| compound | symmetry | theory | remark | result | measured |
|---|---|---|---|---|---|
| LaTiO2N | P-3m1 | r2SCAN | - | formation energy -2.95 eV per atom | - |
| TlSrBr3 | Cmcm | r²SCAN+rVV10 | - | density 5.10 g/cm³; energy above competing phases 31 meV/atom; cohesive energy 3.57 eV/atom | - |
| LiCr5Se8 | C2/m | r2SCAN | - | formation energy -0.85 eV per atom | - |
| Ta2CCl2 | R-3m | r²SCAN+rVV10 | - | density 8.74 g/cm³; cohesive energy 6.54 eV/atom; states at Fermi level 0.31 per eV per atom | - |
| Ag2Ba2Se3 | R-3m | r²SCAN+rVV10 | - | density 5.97 g/cm³; cohesive energy 4.12 eV/atom | - |
| CoPd3Be4 | P4/mmm | r2SCAN | - | shear modulus 109 GPa; Young's modulus 275 GPa | - |
| MnScO2F | Cc | BEEF-vdW | - | computed least direct gap 2.41 eV | - |
| Cu2HgTe2 | P21/c | r2SCAN | - | volume 24.7 Å³ per atom | - |
| MgAg2In | Fm-3m | PBE | - | volume 19.4 Å³ per atom | - |
| beta-Li5AlO4 | - | r2SCAN | - | formation energy -2.39 eV per atom | - |
| SrHgF4 | I41/amd | r2SCAN | - | volume 15.2 Å³ per atom | - |
| Na2MgSiO4 | Pc | PBE | - | magnetic moment 0.00 μB per atom | - |
| Ba2PdO2F2 | I4/mmm | PBE | - | density 6.02 g/cm³; energy above competing phases 52 meV/atom; cohesive energy 4.82 eV/atom; states at Fermi level 0.53 per eV per atom | - |
| Li2CN2 | I4/mmm | PBE | - | bulk modulus 49 GPa | - |
| RbFe(SeO4)2 | P321 | r²SCAN+U | - | formation energy -1.19 eV per atom | - |
| ScMgB | P-3m1 | r2SCAN | - | density 2.67 g/cm³; energy above competing phases 26 meV/atom; cohesive energy 4.42 eV/atom; states at Fermi level 0.52 per eV per atom | - |
| Cs2Hg6S7 | P42nm | r2SCAN | - | electronic permittivity by r2SCAN 6.61 | - |
| LuPaIr2 | Amm2 | r2SCAN | - | formation energy -0.99 eV per atom | - |
| CuBS2 | P21/c | HSE06 | - | computed band gap 2.55 eV | CuBS2 (I-42d): band gap = 3.61 eV (powder, UV-Vis diffuse reflectance) |
| MnCoCuSn | F-43m | r2SCAN | - | formation energy 0.00 eV per atom | - |
| NaDyS2 | R-3m | HSE06 | 4f levels left out | computed band gap 3.09 eV | - |
| LaB3O6 | R3 | HSE06 | - | computed band gap 7.25 eV | - |
| (C2Cl6)(Cl2)2(NH3)2 | P-3m1 | r²SCAN+D4 | - | formation energy -0.29 eV per atom | - |
| Rb2NaScF6 | Fm-3m | r²SCAN0 | - | computed least direct gap 10.76 eV; density 3.77 g/cm³; energy above competing phases -43 meV/atom | - |